Computed values

ordered Hf$_{0.5}$Zr$_{0.25}$Ti$_{0.25}$O$_2$ [Cmm2, #35], (001) biaxial strain, ε$_∥$ = +2.4%, ε$_⊥$ = 0 by PBEsol (remark: without LO-TO splitting) -> highest-frequency Γ mode without LO–TO splitting 731 cm⁻¹
ordered Mg$_{0.2}$Zn$_{0.8}$S [I$\bar{4}$m2, #119] by PBEsol -> elastic constant C$_{13}$ 61.52 GPa, elastic constant C$_{33}$ 100.2 GPa, elastic constant C$_{44}$ 39.40 GPa, Poisson's ratio (Voigt–Reuss–Hill average) 0.323, polycrystalline longitudinal sound velocity 5.517 km/s, aggregate shear-wave velocity V$_S$ 2.820 km/s
chalcopyrite AgInS2 [I-42d], -3% biaxial strain in the (001) plane by PBEsol -> strain energy per atom 6.726 meV atom⁻¹, mean in-plane stress (negative in compression) -1.492 GPa
HLaS [P$\bar{6}$m2, #187] by AM05 -> hole effective mass (harmonic mean over directions) 0.437 m0
MgHg4Se4Te [I-4m2], +3.6% biaxial strain in the (001) plane by r²SCAN -> volume 30.3 Å³/atom
K3BiSe4 [C2/m], on the lattice of Ag3BiSe4 by GAM -> density of states within about 0.2 eV of the Fermi energy 1.078 states/eV per atom
GeIrMgSc [F$\bar{4}$3m, #216] by PBEsol -> bulk modulus B 135 GPa
Ta3Nb2Ag [P4/mmm] by r²SCAN -> room-temperature resistivity 34.7 micro-ohm cm
Al$_2$AuMgPt$_2$Zr$_3$ [Amm2, #38] by PET-OMat-S (machine-learned potential) (remark: without LO-TO splitting) -> highest-frequency Γ mode without LO–TO splitting 312 cm⁻¹
Sc2InYN4 [P2/m] by PBEsol -> Debye temperature derived from elastic moduli 658.3 K
ordered La$_2$GaSi$_{0.5}$Ge$_{2.5}$ [C2, #5] by r²SCAN -> formation enthalpy -0.79 eV atom⁻¹
B20 CrGe by r²SCAN (remark: doubtful; without LO-TO splitting) -> highest-frequency Γ mode without LO–TO splitting 306 cm⁻¹
GeMgP$_2$ [P$\bar{4}$m2, #115], uniaxial [100] strain of -0.5% by HSE06 -> calculated E$_g$ (direct) 1.110 eV, strain energy per atom 0.203 meV atom⁻¹, σ (uniaxial, tension positive) -0.598 GPa; vs measured: unstrained GeMgP2 (sphalerite, F-43m): band gap 2.0 eV
CdCsMg$_2$O$_4$Rb [Cm, #8] by MACE-MPA-0+D3(BJ) (machine-learned potential) -> lowest optical phonon frequency at Γ (imaginary shown as negative) 29.52 cm⁻¹
γ-CMo, biaxial ε$_∥$ = -1%, (0001) plane by TM -> volume 10.1 Å³/atom
Re6AlGe [Pm-3] by r²SCAN -> volume 14.6 Å³/atom
Ni$_2$Se [Cmcm, #63] by LDA -> lowest optical phonon frequency at Γ (imaginary shown as negative) 99.12 cm⁻¹
calcite-type InBO3 [R-3c] by r²SCAN -> bulk modulus B 174 GPa; vs measured: bulk modulus 158 GPa (synchrotron powder XRD in a diamond anvil cell at room temperature)
Ti3Fe2Zn [P4/mmm] by LDA -> formation enthalpy -0.44 eV atom⁻¹
cubic AlZrSr2O6 [No. 225], in the unit cell of Sr2TiAlO6 by r²SCAN -> density of states within about 0.2 eV of the Fermi energy 0.428 states/eV per atom
HRbS [Cmcm, #63], biaxial ε$_∥$ = -1%, (001) plane by HSE06 -> calculated electronic band gap 4.19 eV
ordered In$_{0.5}$Ga$_{0.25}$Al$_{0.25}$P [P3m1, #156], 2 GPa by GAM -> volume 22.8 Å³/atom
FeInLa$_3$ [P4mm, #99] by r²SCAN (remark: doubtful) -> mean nearest-neighbor separation 2.708 angstrom
CaSb$_2$ [P2$_1$/m, #11] by r²SCAN (remark: doubtful: this method may have relaxed the cell to another structure than the given one) -> volume 29.4 Å³/atom
ordered Zr$_{0.5}$Ti$_{0.5}$V$_5$ [C2/m, #12] by LDA (remark: doubtful: it includes the strain energy of another functional's geometry) -> formation enthalpy 0.12 eV atom⁻¹
CuNiSn$_4$ [P4/mmm, #123] by SevenNet-0 (machine-learned potential) -> lowest optical phonon frequency at Γ (imaginary shown as negative) 34.63 cm⁻¹
GaIn$_2$N$_6$Sc$_3$ [P2/m, #10] by r²SCAN -> aggregate shear-wave velocity V$_S$ 4.574 km/s, Debye temperature derived from elastic moduli 667.0 K
BaYBS4 [C2/m] by SevenNet-0 (machine-learned potential) (remark: without LO-TO splitting) -> highest-frequency Γ mode without LO–TO splitting 783 cm⁻¹
AlC$_2$CsO$_6$ [R$\bar{3}$, #148] by PBEsol -> G$_{VRH}$ 32.58 GPa, aggregate Young's modulus Y (VRH) 83.47 GPa, elastic constant C$_{11}$ 164.8 GPa, elastic constant C$_{12}$ 27.69 GPa, elastic constant C$_{13}$ 38.49 GPa
Cd4MnSe2Te3 [Imm2] by BEEF-vdW (remark: not the ground state) -> volume 33.6 Å³/atom
Cu$_3$MoTi$_4$ [P4mm, #99] by PBEsol -> formation enthalpy 0.00 eV atom⁻¹
CoMnPt [Imm2, #44] by PBEsol (remark: doubtful) -> Poisson's ratio (Voigt–Reuss–Hill average) 0.222, polycrystalline longitudinal sound velocity 5.072 km/s, aggregate shear-wave velocity V$_S$ 3.031 km/s, Debye temperature derived from elastic moduli 433.2 K